Task: estimate the r2SCAN+D3(BJ) result for a B(Si) center in gamma-Y₂Si₂O₇ (site fraction 1/8) (remark: doubtful: it includes the strain energy of another functional's geometry).
Answer: substitution energy 4.53 eV

Task: estimate the HSE06 result for tetragonal Zr-Pd-In-Bi compound Zr₂Pd₂InBi in I4̄2d.
Answer: density 9.107 g/cm³, mean distance to the nearest neighbour 2.742 Å, lattice constant a 6.392 Å, lattice constant c 12.84 Å and mean distance from Bi to its 4 nearest neighbours 2.777 Å

Task: estimate the PBEsol result for CaSi2 in I41/amd.
Answer: density of states within about 0.4 eV of the Fermi level 0.280 states/eV per atom

Q: What does PBEsol give for monoclinic cobalt manganese sulfide CoMnS₃(100) surface in P2₁/m (film 11.3 angstroms in thickness)?
A: The work function is 5.47 eV.

Task: estimate the HSEsol result for a sheet of PdZrWSe6 in Cm (1 layer).
Answer: calculated band gap 0.00 eV

Q: What does SevenNet-l3i5+D3(BJ) (machine-learned potential) give for a free-standing 2D crystal of monoclinic Sb₂S₃ in P2₁/m (thickness 1 layer)?
A: The cleavage energy is 0.48 J/m2.

Q: What does HISS give for tetragonal Pd-Ni-Al compound PdNi₂Al₃(101) surface in P4/mmm (film 8.3 angstroms in thickness)?
A: The density of states within about 0.2 eV of the Fermi level is 0.419 states/eV per atom.

Q: What does optPBE-vdW give for SrCaGe in P4/nmm?
A: The volume is 31.8 Å³/atom.
In experiments on SrCaGe (Pnma), the volume is 30.77 Å³/atom (diffraction).

Q: What does EAM (force field) give for tetragonal Ti-Fe-Al compound Ti₃Fe₂Al in P4/mmm (remark: doubtful: it relaxed to a cell whose proportions differ from the given one's by over 8%)?
A: The elastic constant C44 is 57.88 GPa, the Poisson's ratio (Hill average) is 0.338, the longitudinal speed of sound in a polycrystal is 4.973 km/s, the transverse speed of sound in a polycrystal is 2.462 km/s and the elastic Debye temperature is 331.7 K.

Q: What does HISS give for hexagonal Ca-In-Bi compound CaIn₂Bi₂(101̄0) surface in P6₃/mmc (film 8.0 angstroms in thickness) (remark: doubtful: it includes the strain energy of another functional's geometry)?
A: The surface energy is 0.72 J/m2.

Task: estimate the PBEsol result for trigonal Ag-Al compound AgAl₅(101̄0) surface in P3̄m1 (film 12.4 angstroms in thickness).
Answer: density of states within about 0.2 eV of the Fermi level 0.385 states/eV per atom

Q: What does r2SCAN+SOC give for monoclinic Ta-Mo compound TaMo₅ in C2/m?
A: The volume is 16.0 Å³/atom.

Task: estimate the r²SCAN result for tetragonal Ti-V-Al compound TiVAl₂ in P4/mmm.
Answer: formation energy -0.36 eV/atom

Task: estimate the MS2 result for monoclinic bismuth vanadium oxide BiVO₄(100) surface in C2 (film 12.6 angstroms in thickness).
Answer: electron affinity 4.78 eV

Task: estimate the HSE06 result for L-Mg₂NF.
Answer: formation energy -1.91 eV/atom

Task: estimate the HSE06 result for Mn3Al2B2 in Cmmm.
Answer: calculated band gap 0.00 eV

Q: What does r2SCAN+rVV10 give for an Inᵢ⁰ center in monoclinic ordered In₀.₂₅Ga₀.₇₅As in Pm (supercell size: 32 atoms) (remark: doubtful: a label or description may not fit the structure that was computed)?
A: The calculated widest gap near the Fermi level is 0.587 eV and the calculated gap between filled and empty levels is 0.000 eV.
Experiment gives In0.25Ga0.75As (alloy, F-43m) a band gap of 1.18 eV (film, strained on GaAs, optical measurement).

Task: estimate the r2SCAN+rVV10 result for P substituting for S in HgZnS2 in P-4m2 (1 in 16).
Answer: substitution energy 2.02 eV

Task: estimate the MACE-MPA-0 (machine-learned potential) result for orthorhombic Co-Ni-Pt compound Co₁₀Ni₅Pt in Immm.
Answer: volume 11.3 Å³/atom

Q: What does MACE-MPA-0 (machine-learned potential) give for a neutral B interstitial in Fe4GaGe3 in R3 (32-atom cell, from the pure elements)?
A: The formation energy is 1.13 eV.

Task: estimate the MACE-MPA-0 (machine-learned potential) result for tetragonal Sc-Pd-Ag compound ScPd₅Ag₂ in I4/mmm.
Answer: lowest optical phonon at the zone centre (negative if imaginary) 82.65 cm⁻¹

Task: estimate the PBEsol result for rutile-type WO₂.
Answer: volume 10.9 Å³/atom
When WO2 (P21/c) is measured, the volume is 11.09 Å³/atom (diffraction).

Q: What does r²SCAN give for a V(C)⁰ center in high-pressure hexagonal Li₂CO₃ (36-atom supercell, referenced to the pure elements)?
A: The formation energy is 6.59 eV.

Q: What does MACE-MPA-0 (machine-learned potential) give for tetragonal Ta-Ru-Co compound TaRuCo₂(100) surface in I4/mmm (film 3.7 angstroms in thickness)?
A: The surface energy is 2.44 J/m2.

Task: estimate the r²SCAN result for a V(Mg)⁰ center (site 1 of 2) in rhombohedral magnesium hafnium tin oxide Mg₂HfSnO₆ in R3 (supercell size: 40 atoms).
Answer: mean outward shift of the defect site's first shell of neighbours 0.192 Å and largest shift of a host atom 0.277 Å

Q: What does HSE06 give for V2In in I4/mmm?
A: The density of states within about 0.4 eV of the Fermi level is 0.490 states/eV per atom, the shear modulus (Hill average) is 93.67 GPa, the Young's modulus (Hill average) is 232.0 GPa, the elastic constant C11 is 254.7 GPa, the elastic constant C12 is 131.2 GPa and the elastic constant C13 is 91.27 GPa.

Q: What does PET-OMAD-S (machine-learned potential) give for orthorhombic ordered Cd₀.₂Zn₀.₈S in Imm2 (remark: without LO-TO splitting)?
A: The highest zone-center phonon frequency is 329 cm-1.

Q: What does r2SCAN+SOC give for tetragonal Sc-Ta compound Sc₈Ta(001) surface in I4/mmm (film 9.0 angstroms in thickness)?
A: The work function is 3.15 eV.

Task: estimate the r2SCAN+rVV10 result for Mo-site vanadium in tetragonal MoOCl₄ in I4 (site fraction 1/4).
Answer: net spin moment of the cell 1 μB and largest spin moment on one atom 0.424 μB

Task: estimate the PBEsol+DMFT result for monoclinic cesium rubidium chromium selenide CsRb₂Cr₃Se₆ in Cm.
Answer: largest lasting moment of a d shell in the paramagnet 3.279 μB and largest instantaneous moment of a d shell 3.470 μB

Q: What does PBE0 give for N substituting for O (site 1 of 3) in ZnSiO3 in R3m (8.33% N)?
A: The calculated widest gap near the Fermi level is 3.255 eV, the calculated gap between filled and empty levels is 3.255 eV, the net spin moment of the cell is 1 μB and the largest spin moment on one atom is 0.590 μB.

Task: estimate the HSE12s result for orthorhombic Ca-Mg-Cu compound CaMg₅Cu₂(100) surface in Immm (film 10.2 angstroms in thickness).
Answer: work function 3.50 eV